Computed values

LiNbO3-type ZnTiO3 (R3c), -0.8% uniaxial strain along [1-100] by PET-MAD-S 1.6 (machine-learned potential) -> volume per atom 10.2 Å³ per atom
orthorhombic PdPt$_{5}$Ag$_{2}$ (Immm), +1.6% strain applied along the [001] axis by EAM (force field) -> volume per atom 15.1 Å³ per atom
KInSe2 (I-4m2) by DFT-r2SCAN -> volume per atom 29.6 Å³ per atom [expt.: KInSe2 (C2/c): volume 31.17 Å³/atom (diffraction)]
rhombohedral CaPdP$_{2}$O$_{6}$ (R3) by WC -> volume per atom 13.6 Å³ per atom
monoclinic SnPtS$_{3}$Se (Cm), +1% strain applied along the [001] axis by HSE06+D3(BJ) -> volume per atom 20.8 Å³ per atom
Mg2Cd3S4Se (R3m) by DFT-HSE06 -> volume per atom 25.0 Å³ per atom
1T-PtS$_{2}$ by PET-OMat-S+D3(BJ) (machine-learned potential) (remark: doubtful: it relaxed to a cell whose proportions differ from the given one's by over 8%) -> volume per atom 17.3 Å³ per atom [expt.: volume 18.26 Å³/atom (diffraction)]
Cr3B4 (Immm) by DFT-PBEsol -> volume per atom 7.8 Å³ per atom [expt.: volume 8.20 Å³/atom (diffraction)]
B4N3P (Cm) by PET-MAD-S 1.6 (machine-learned potential) -> volume per atom 7.3 Å³ per atom
tetragonal Al$_{4}$PAs$_{3}$ (P$\bar{4}$m2) by DFT-r2SCAN -> volume per atom 22.2 Å³ per atom
tetragonal Zr$_{6}$IrPd (I4/mmm) by DFT-HSE06 -> volume per atom 20.4 Å³ per atom
rhombohedral MoBr$_{6}$ (R$\bar{3}$) by sX-LDA -> volume per atom 27.1 Å³ per atom
Ga2AsSb (Cm), +1.5% uniaxial strain along [100] by DFT-r2SCAN -> volume per atom 25.9 Å³ per atom
orthorhombic Ge$_{2}$S$_{3}$Te (Pmn2$_{1}$) by r2SCAN+rVV10 -> volume per atom 23.6 Å³ per atom
monoclinic Si$_{6}$GeCSn$_{4}$ (C2) by HSE12 -> volume per atom 22.4 Å³ per atom
orthorhombic YRh$_{2}$B$_{2}$C (Fmmm) by PET-MAD-S 1.6 (machine-learned potential) -> volume per atom 12.3 Å³ per atom